compound & symmetry & system & method & remark & result & experiment \\
\hline
TiN (titanium(III) nitride) & - & (001) surface, film 4.2 angstroms in thickness & DFT (LDA) & - & E_surf 1.85 J/m2 & - \\
monoclinic Ga-Al compound GaAl2 & C2/m, monoclinic & (100) surface, film 21.1 angstroms in thickness & DFT-PBEsol & - & E_surf 0.76 J/m2 & - \\
BiSb3Se4Te2 & Pm & - & PBE+D3(BJ) & - & average interlayer distance d 9.585 Å & - \\
graphite (carbon) & P6_3/mmc, hexagonal & point defect O_C (site 1 of 2), 1-in-36 replacement & rVV10 & - & a 2.471 Å; lattice parameter c 6.691 Å; avg. dopant–NN distance (3 neighbors) 1.497 Å; relative change in volume per atom -0.608 % & - \\
AlB2-type yttrium diboride & - & point defect N_B, -1% biaxial strain in the (0001) plane, 1/16 doping & MACE-MPA-0 (machine-learned potential) & - & substitution energy 0.71 eV & - \\
orthorhombic ordered K0.5Na0.5MnFeAs2 & Cmm2, orthorhombic & - & DFT-r2SCAN & - & net magnetization 0.79 Bohr magnetons per atom & - \\
MgZn3Si4O12 & C2 & - & DFT-PBE & doubtful: it includes the strain energy of another functional's geometry & alloy formation enthalpy from the C2/c parent compounds MgSiO3 and ZnSiO3 8.758 meV/atom & - \\
monoclinic C3Si3N8 & Pm, monoclinic & point defect Si_C^0 (site 1 of 3), relative to the pure elements, supercell of 42 atoms & LAK & doubtful: it includes the strain energy of another functional's geometry & defect formation enthalpy ΔHf -4.52 eV & - \\
fcc lanthanum metal & Fm-3m, cubic & - & WC & - & DOS near EF (about ±0.4 eV) 1.705 states/eV per atom & - \\
rhombohedral hafnium niobium carbide (HfNbC2) & R-3m, rhombohedral & (10-10) surface, film 5.5 angstroms in thickness & PET-OMAD-S (machine-learned potential) & - & E_surf 3.77 J/m2 & - \\
tetragonal ordered K0.5Na0.5Au & P4/mmm, tetragonal & (110) surface, film 5.3 angstroms in thickness & DFT (LDA) & - & DOS near EF (about ±0.2 eV) 0.184 states/eV per atom & - \\
rocksalt calcium monotelluride & - & (001) surface, film 18.9 angstroms in thickness & PBEsol+D3(BJ) & doubtful: it includes the strain energy of another functional's geometry & E_surf 0.62 J/m2 & - \\
In2SSe & Cm & - & PET-MAD-S 1.6+D3(BJ) (machine-learned potential) & - & max. Γ phonon freq. (computed cell) 296.8 cm^-1 & - \\
rhombohedral LaOF & R-3m & neutral Cu interstitial, 24-atom cell, from the pure elements & DFT-r2SCAN & - & defect formation enthalpy ΔHf 4.43 eV & - \\
hexagonal VN (vanadium(III) nitride) & P6_3/mmc, hexagonal & point defect S_N, with 5.56% sulfur & DFT-r2SCAN & - & DOS near EF (about ±0.4 eV) 0.506 states/eV per atom & - \\
BeZnO2 & I-42d & Au substituting for Zn, 1 in 10 & PBE+D3(BJ) & doubtful: it includes the strain energy of another functional's geometry & substitution energy 4.71 eV & - \\
rhombohedral Y2O3 (yttrium(III) oxide) & R-3c, rhombohedral & (0001) surface, film 5.0 angstroms in thickness & PET-OMAD-S+D3(BJ) (machine-learned potential) & - & E_surf 1.73 J/m2 & Y2O3 (cubic, Ia-3): mean surface energy 1.66 J/m² (surface enthalpy) \\
rhombohedral ordered Al0.25Ga0.75H3 & R-3m, rhombohedral & - & PET-OMat-S (machine-learned potential) & - & bulk modulus 28 GPa & - \\
HfW & Cmmm & (100) surface, 11.7 Å film & DFT-PBEsol & - & E_vac − EF 3.80 eV & - \\
orthorhombic ordered Sn0.5Si0.5O2 & Pmn2_1, orthorhombic & - & HSE06@PBE & - & computed lowest direct bandgap 3.889 eV & - \\
orthorhombic ordered Al0.25In0.75Sb0.5As0.5 & Cmm2, orthorhombic & - & DFT-PBEsol & - & density 5.305 g cm⁻³; mean nearest-neighbour distance 2.609 Å; a 8.741 Å; lattice constant b 8.809 Å; lattice parameter c 6.218 Å; avg. distance from As to its 4 NNs 2.628 Å & - \\
orthorhombic ordered Sc2Al0.5Ga0.5YN4 & Fmmm, orthorhombic & - & DFT-PBEsol & doubtful & effective mass of electrons 0.21 m₀ & - \\
Cd2P3I & C2/c & - & PET-OMat-S (machine-learned potential) & - & volume per atom 24.8 Å3/atom & Cd2P3I (Cc): volume 23.74 Å³/atom (diffraction) \\
HfSi3C4 & P3m1 & - & GFN1-xTB (tight binding) & - & volume per atom 12.5 Å3/atom & - \\
BiSb7Te3Se3 & Cm & - & DFT (LDA) & - & formation energy -0.12 eV/atom & - \\
tetragonal cobalt nickel silicide (CoNi2Si6) & I4/mmm, tetragonal & (100) surface, film 5.7 angstroms in thickness & DFT-PBE & - & E_vac − EF 4.79 eV & - \\
hexagonal MnSb (manganese monoantimonide) & P6_3/mmc, hexagonal & (11-20) surface, film 6.0 angstroms in thickness & DFT-PBEsol & - & DOS near EF (about ±0.4 eV) 0.734 states/eV per atom; spin polarization near the Fermi level -3.47 %; maximum site-projected spin moment 3.433 Bohr magnetons & - \\
tetragonal Be-Fe-Ni compound BeFeNi2 & P4/mmm, tetragonal & (110) surface, film 5.4 angstroms in thickness & DFT-PBE & - & mean nearest-neighbour distance 2.291 Å; height difference between the highest and lowest nuclei in the film 3.549 Å; closest atom–atom distance 2.205 Å & - \\
trigonal ordered Mg0.5Zn0.5O & P3m1, trigonal & point defect Va_O^0 (site 2 of 8), relative to the pure elements, supercell of 48 atoms & MACE-MPA-0+D3(BJ) (machine-learned potential) & - & defect formation enthalpy ΔHf 4.21 eV & - \\
Ti & Fm-3m & (111) surface, 14.2 Å film & MEAM (force field) & - & E_surf 2.05 J/m2 & Ti (P63/mmc): mean surface energy 1.7 J/m² \\
orthorhombic In5Al2P6As & Imm2, orthorhombic & point defect Zn_Al (next to 4 P), 1-in-4 replacement & DFT-PBE & - & substitution energy 1.33 eV & - \\
ScS (scandium monosulphide) & - & slab model of the (110) surface, roughly 11 Å in thickness, outermost Sc sites occupied by La & DFT-PBEsol & - & E_vac − EF 2.19 eV & - \\